formula & space group & case & experiment & theory & remark & result \\
\hline
trigonal InAlSb2 & P3m1 & +2% uniaxial strain along [11-20] & - & GLLB-SC & - & m_e* 0.06 mₑ \\
monoclinic NiTi2S4 & C2/m & - & - & DFT-PBE & - & D(E) averaged from about 0.2 eV below to about 0.2 eV above E_F 0.355 states/eV per atom \\
RbMnSb & P4/nmm & - & volume = 31.60 Å³/atom (diffraction) & PET-OMat-S (machine-learned potential) & - & cell volume per atom 33 Å³/atom \\
ZrTi4Nb3N8 & R3m & at 10 GPa & - & DFT-PBEsol & - & D(E) averaged from about 0.4 eV below to about 0.4 eV above E_F 0.390 states/eV per atom \\
monoclinic Sc3AlO6 & Cm & +0.8% uniaxial strain along [010] & - & rigid-ion Morse (force field) & - & cell volume per atom 11 Å³/atom \\
monoclinic Ge4S3Se5 & C2 & +2% biaxial strain in the (001) plane & - & PBE0@PBE & - & calculated E_gap 3.4 eV \\
tetragonal CsTlOs4O12 & I-4m2 & - & - & DFT-PBEsol & - & cell volume per atom 14 Å³/atom \\
WSeTe & Pnnm & - & - & r2SCAN+rVV10 & doubtful: it includes the strain energy of another functional's geometry & formation energy from the elements -0.3 eV per atom \\
tetragonal WTi2 & I4/mmm & - & - & DFT-PBEsol & - & D(E) averaged from about 0.2 eV below to about 0.2 eV above E_F 1.704 states/eV per atom; mean Fermi velocity ⟨v_F⟩ 2.748 10⁵ m/s \\
CaCuOTe & Pmmm & - & - & LAK & - & D(E) averaged from about 0.2 eV below to about 0.2 eV above E_F 0.341 states/eV per atom; mean Fermi velocity ⟨v_F⟩ 4.741 10⁵ m/s \\
MnBi2S4 & - & freestanding sheet & - & DFT-PBE & - & ionization energy 5.5 eV \\
tetragonal Fe2Pt3Ni3 & P4mm & - & - & DFT-PBEsol & - & D(E) averaged from about 0.2 eV below to about 0.2 eV above E_F 0.937 states/eV per atom; spin polarization near the Fermi level -54.38 %; largest single-site spin moment (m_max) 3.026 Bohr magnetons \\